Formula, Space group, Case, experiment, Functional, Remark, Result
cubic strontium tin oxide, "Pm-3m, no. 221", -, SrSnO3 (Pnma): volume = 13.13 Å³/atom (diffraction), DFT-PBEsol, -, volume 13.4 Å³/atom
Heusler YCu2In, -, -, volume = 17.98 Å³/atom (diffraction), DFT-r2SCAN, -, volume 17.9 Å³/atom
Ti3HfCN3, Amm2, +2.25% biaxial strain in the (100) plane, -, PET-OMat-S (machine-learned potential), -, volume 10.7 Å³/atom
zinc-blende cadmium monosulfide, -, under an applied pressure of 2 GPa, "CdS (wurtzite, P63mc) at ambient pressure: hole mass = 0.8 m_e", DFT-PBEsol, -, hole mass (harmonic mean over directions) 0.270 m_e
titanium orthosilicate, "F-43m, no. 216", -, -, DFT-PBEsol, -, bulk modulus 117 GPa
SrHfRu2Ge2, "Pmn21, no. 31", uniaxial [010] strain of +2%, -, DFT-PBE, -, lattice constant a 4.414 Å; lattice constant b 7.553 Å; lattice constant c 7.105 Å; density 8.601 g/cm³; mean distance to the nearest neighbour 2.621 Å; shortest distance from Ru to its first shell of neighbours 2.496 Å
ErNbO2, "R-3m, no. 166", -, -, DFT-PBEsol, -, net magnetic moment 0.61 μB/atom
GaB5N6, "P-62m, no. 189", -, -, GFN1-xTB (tight binding), doubtful: it relaxed to a cell whose proportions differ from the given one's by over 8%, mean electron effective mass 1.24 m_e